Simulation summary

When ZrHf3O8 (Amm2, No. 38) is calculated with PBEsol, the lattice parameter a is 3.561 Å, the b-axis lattice constant is 7.120 Å, the c-axis length is 10.28 Å, the ρ is 9.611 g/cc, the mean NN distance is 2.061 Å and the shortest Hf–neighbor distance in the first coordination shell is 2.056 Å.

When SnZn2GeO6 (R3, No. 146) is calculated with LDA, the lattice parameter a is 5.121 Å, the c-axis length is 13.68 Å, the ρ is 6.705 g/cc and the mean NN distance is 1.935 Å.

We ran r²SCAN on Hf6O (P-31c, No. 163) (biaxially strained by +1% in the (0001) plane) and found that its lattice parameter a is 5.606 Å, its c-axis length is 10.13 Å, its ρ is 13.09 g/cc, its mean NN distance is 2.271 Å, its shortest O–neighbor distance in the first coordination shell is 2.271 Å and its longest O bond length in the first coordination shell is 2.271 Å.

We ran PBE on Nb2AsP (Imm2, No. 44) and found that its lattice parameter a is 3.384 Å, its b-axis lattice constant is 3.428 Å, its c-axis length is 11.59 Å, its ρ is 7.204 g/cc, its mean NN distance is 2.565 Å and its shortest As–neighbor distance in the first coordination shell is 2.612 Å.

When Sn2CaPbO6 (P4/mmm, No. 123) is calculated with PBE, the lattice parameter a is 4.095 Å, the c-axis length is 8.194 Å, the ρ is 7.017 g/cc, the mean NN distance is 2.208 Å, the shortest Sn–neighbor distance in the first coordination shell is 2.027 Å and the longest Sn bond length in the first coordination shell is 2.070 Å.

We ran PBE+D3(BJ) on W2MoReTe8 (Pm) (at 2 GPa) and found that its lattice parameter a is 6.264 Å, its b-axis lattice constant is 3.434 Å, its c-axis length is 13.22 Å, its ρ is 9.797 g/cc, its mean NN distance is 2.710 Å and its shortest Re–neighbor distance in the first coordination shell is 2.668 Å.

As measured, MoGe2 (Pnma) has a = 6.343, b = 3.451, c = 8.582 Å (diffraction, on the paper's own axes). As measured, MoGe2 (β, MoSi2 type, I4/mmm) has a density of 8.91 g/cm³ (X-ray). We ran PBEsol on alpha-MoGe2 and found that its lattice parameter a is 6.323 Å, its b-axis lattice constant is 3.435 Å, its c-axis length is 8.553 Å, its ρ is 8.624 g/cc, its mean NN distance is 2.577 Å and its minimum pair distance r_min around Mo sites is 2.565 Å.

We ran LDA on Ti7Hf2 (Amm2, No. 38) (under uniaxial strain of +3% in the [100] direction) and found that its lattice parameter a is 2.934 Å, its b-axis lattice constant is 13.51 Å, its c-axis length is 7.845 Å, its ρ is 7.392 g/cc, its mean NN distance is 2.657 Å and its shortest Hf–neighbor distance in the first coordination shell is 2.587 Å.